Simulation summary

Nb$_3$W$_2$Mo$_3$ (space group No. 2) by DFT (PBEsol) (remark: doubtful: it relaxed to a cell whose proportions differ from the given one's by over 8%) => volume 16.1 Å³/atom
YNb$_2$Ru$_3$ (space group No. 123), Nb$_{i}^{0}$ center, 24-atom supercell by r2SCAN+D3(BJ) => density of states within about 0.4 eV of the Fermi level 0.735 states/eV per atom
SiC (space group No. 156), Cu$_{Si}$ center (site 5 of 5), on 1 of 35 sublattice sites by DFT (PBEsol) => net spin moment of the cell 3 μB, largest spin moment on one atom 0.547 μB
La3NiInS7 (space group P63), Sb substituting for S (site 1 of 3), 1 in 14 by DFT-LDA (remark: not the ground state) => net spin moment of the cell 2.998 μB, largest spin moment on one atom 1.094 μB
Ca$_3$Cu$_8$Ga$_3$ (space group No. 2), V$_{Cu}^{0}$ center (next to 3 Ca, 3 Cu and 4 Ga), 28-atom supercell by DFT (r2SCAN) => density of states within about 0.4 eV of the Fermi level 0.415 states/eV per atom
AuSbS$_2$ (space group No. 2), Sb$_{S}^{0}$ center (2-fold site), pure-element reservoirs, 32-atom supercell by hybrid DFT (HSE06) (remark: doubtful: it includes the strain energy of another functional's geometry) => formation energy 1.88 eV
RbAlSbH (space group R3m) by hybrid DFT (HSE06) (remark: doubtful) => hole mass (harmonic mean over directions) 0.277 m_e
La$_2$ScZn (space group No. 99) by DFT (PBEsol) => elastic constant C13 28.85 GPa, elastic constant C33 45.95 GPa, elastic constant C44 34.55 GPa, Poisson's ratio (Hill average) 0.218, longitudinal speed of sound in a polycrystal 3.458 km/s, transverse speed of sound in a polycrystal 2.076 km/s
(101)-oriented Ta$_3$B$_2$ surface (space group No. 127), 5.8-Å-thick slab by DFT (r2SCAN) => surface energy 3.82 J/m2
(11-20)-oriented Ir$_2$PdNi surface (space group No. 166), 8.1-Å-thick slab by DFT (PBEsol) => density of states within about 0.2 eV of the Fermi level 1.588 states/eV per atom
ordered SnS$_{1.5}$Se$_{0.5}$, Bi$_{Se}$ center in a sheet, on 1 of 6 sublattice sites by DFT (PBEsol) => net spin moment of the cell 1 μB, largest spin moment on one atom 0.245 μB
NaCu$_4$Se$_4$ (space group No. 164) by SCAN (remark: doubtful: it includes the strain energy of another functional's geometry) => formation energy -0.36 eV/atom
Mg$_8$O$_2$AsS$_5$ (space group No. 8), well-separated dopants by PET-OMat-S (machine-learned potential) => interaction energy of the pair (negative for attraction) 0.100 eV
Rb$_2$CuAuI$_6$ (space group No. 139) by PBE0 => theoretical band gap 2.06 eV
chalcopyrite ZnSnAs$_2$ (space group No. 122), Zr$_{Sn}$ center, on 1 of 8 sublattice sites by DFT (r2SCAN) => theoretical widest gap near the Fermi level 0.626 eV, theoretical gap between filled and empty levels 0.626 eV; vs experimental value: undoped ZnSnAs2 (I-42d): band gap 0.59 eV (single crystal)
Zr3VIn2C2 (space group P3m1), B substituting for C (next to 3 V and 3 Zr), 1 in 8 by hybrid DFT (HSE06) (remark: doubtful: the cells may be in different spin or electronic states, so their differences needn't come from the stated change) => density of states within about 0.4 eV of the Fermi level 0.251 states/eV per atom, net spin moment of the cell 2.198 μB
(110)-oriented MnAuAg surface (space group No. 107), 4.7-Å-thick slab by DFT-LDA => work function 4.82 eV
VSnS2Se2 (space group P2/m) by rev-vdW-DF2 => formation energy -0.56 eV/atom
LaMn3Ge2 (space group P63/mmc) by PET-OMat-S (machine-learned potential) => bulk modulus 89 GPa
Ca$_2$GaAl$_2$ (space group No. 12), Zn$_{Ga}$ center, on 1 of 6 sublattice sites by AM05 (remark: doubtful: it includes the strain energy of another functional's geometry) => substitution energy 0.59 eV
Cu3SbSe4 (space group I-42m), V substituting for Sb, 1 in 4 by DFT (PBEsol) => density of states within about 0.4 eV of the Fermi level 0.407 states/eV per atom
Ta3WMo (space group C2/m), (110) surface, 8.6 Å film by DFT (r2SCAN) => density of states within about 0.2 eV of the Fermi level 0.814 states/eV per atom
ordered In$_{0.25}$Ga$_{0.75}$P (space group No. 221) by DFT (r2SCAN) => formation energy -0.01 eV/atom
IrPdSi$_2$ (space group No. 26) by hybrid DFT (HSE06) => density of states within about 0.2 eV of the Fermi level 0.151 states/eV per atom
EuBi$_2$O$_4$Cl (space group No. 123), Se$_{Cl}$ center, on 1 of 4 sublattice sites by HSE12 => net spin moment of the cell 23 μB, largest spin moment on one atom 5.981 μB
NiAuSn$_6$ (space group No. 148) by hybrid DFT (HSE06) (remark: doubtful: it includes the strain energy of another functional's geometry) => formation energy -0.01 eV/atom
MgCd$_3$Sc$_6$Ag$_2$ (space group No. 107) by MACE-MPA-0 (machine-learned potential) => formation energy -0.25 eV/atom
Ir3Sn4, (10-11) film, about 7 Å thick, with Pb for the outermost Sn by DFT (r2SCAN) => work function 4.00 eV
In2GaP2As (space group Cm), Sb substituting for P (site 2 of 4), 1 in 12 by DFT (r2SCAN) => lattice constant a 18.07 Å, lattice constant b 4.136 Å, lattice constant c 8.291 Å, mean distance from the doped site to its 4 nearest neighbours 2.740 Å, change in volume per atom 1.803 %
Hf$_2$TaS$_3$Te$_3$ (space group No. 8) by PET-OMat-S (machine-learned potential) (remark: doubtful: it includes the strain energy of another functional's geometry) => formation energy -1.01 eV/atom
mitrofanovite Pt$_3$Te$_4$, N$_{Te}$ center (site 2 of 2), on 1 of 16 sublattice sites by r2SCAN+D3(BJ) => density of states within about 0.4 eV of the Fermi level 0.333 states/eV per atom
Ta2W3S9Se (space group R3m), neutral W vacancy (site 2 of 3), 45-atom cell, from the pure elements by DFT (r2SCAN) (remark: doubtful: it includes the strain energy of another functional's geometry) => formation energy 5.58 eV